Calculated properties

Compound	Space group	Case	Theory	Remark	Result	measured
GaAl2Ag3Au3Y3	Imm2, #44	+3.6% uniaxial strain parallel to [001]	PET-MAD-S 1.6 (machine-learned potential)	-	volume per atom 20 Å^3/atom	-
Mo2V	C2/m, #12	-	SevenNet-0 (machine-learned potential)	without LO-TO splitting	top zone-centre optical mode 193 cm^-1	-
PtZrHfSe6	P3m1, #156	sheared by +3.38% between the [11-20] and [1-100] axes	vdW-DF-cx	doubtful: the gap is so narrow that the bands may be crossed or inverted	theoretical E_gap 0.0 eV	-
TiRhIr2Al8	P4/mmm	-	DFT-PBEsol	-	volume per atom 17 Å^3/atom	-
IrCoNbSi2	I-4m2, #119	-	HSE12	doubtful: the cells may be in different spin or electronic states, so their differences needn't come from the stated change; without LO-TO splitting	top zone-centre optical mode 590 cm^-1	-
NaLi2Se8S	Imm2	-	DFT-PBEsol	-	volume per atom 22 Å^3/atom	-
Al5PAs2Sb2	R3m, #160	-	DFT-PBEsol	-	elastic stiffness coefficient c13 34.97 GPa; elastic stiffness coefficient c33 129.1 GPa; elastic stiffness coefficient c44 30.54 GPa; Poisson's ratio from the Hill-averaged bulk and shear moduli 0.271; empirical Vickers hardness estimate 5.297 GPa; longitudinal sound speed in the polycrystalline material 5.453 km/s	-
ZrSn2Se4Te2	P3m1	-	r2SCAN+D3(BJ)	-	volume per atom 28 Å^3/atom	-
In5P2As3	I-4m2, #119	-	DFT-PBEsol	without LO-TO splitting	top zone-centre optical mode 308 cm^-1	-
ZnCuIr2	P4mm, #99	-	DFT-PBEsol	-	ρ0λ averaged over transport directions 9.708 10⁻¹⁶ Ω m²; ρλ figure of merit for basal-plane transport 8.670 10⁻¹⁶ Ω m²; ρλ product along [001] 12.77 10⁻¹⁶ Ω m²; Poisson's ratio from the Hill-averaged bulk and shear moduli 0.302; longitudinal sound speed in the polycrystalline material 4.698 km/s; polycrystalline transverse sound velocity 2.504 km/s	-
PtS	P42/m	-0.75% biaxial strain in the (001) plane	HISS+SOC	-	volume per atom 17 Å^3/atom	unstrained PtS (P42/mmc): volume = 18.36 Å³/atom (diffraction)
TiPtSe3Te	P3m1	on the lattice of HfPtSe3Te	r2SCAN+D3(BJ)	-	average nearest-neighbour interatomic distance 2.598 angstrom; mean bond length between the Ti site and its 6 nearest neighbours 2.615 angstrom	-
Ba4Te3O	Pm-3m	-	DFT-r2SCAN	-	electron effective mass m* 0.39 m_e	-
2H-BaNiO3	P63/mmc	+3% biaxial strain in the (0001) plane	DFT-HSE06	-	theoretical minimum direct band gap 3.201 eV	-
AgLi3Cl4	R3m, #160	+1% biaxial strain parallel to (0001)	DFT-r2SCAN	-	volume per atom 22 Å^3/atom	-
YLa3S6	P3m1, #156	-	DFT-r2SCAN	-	volume per atom 26 Å^3/atom	-